DFT results

Within DFT (PBEsol), CuAlNF (P3m1) is found to have a V/N of 11.7 Å3/atom. Within PET-MAD-S 1.6 (machine-learned potential), Li2BaSrCl6 (P4/mmm) is found to have a V/N of 22.3 Å3/atom. LaSc3N4 (Cmmm) (ordered variant in Cmmm) was studied in DFT (PBE), where its V/N equals 13.3 Å3/atom. Within DFT (r2SCAN), hcp Mg (under 4 GPa pressure) is found to have a V/N of 20.6 Å3/atom. Experiment gives Mg (P63/mmc) at ambient pressure a volume of 23.24 Å³/atom (diffraction). GeSi4 (R-3m) was studied in Tersoff (force field), where its V/N equals 20.5 Å3/atom. BaSrHfTiO6 (F-43m) was studied in SevenNet-l3i5 (machine-learned potential), where its V/N equals 13.6 Å3/atom. Na3RbF4 (Cmmm) was studied in PBE+D3, where its V/N equals 15.3 Å3/atom. NdYLu2O6 (R32) was studied in SevenNet-l3i5+D3(BJ) (machine-learned potential), where its V/N equals 14.0 Å3/atom.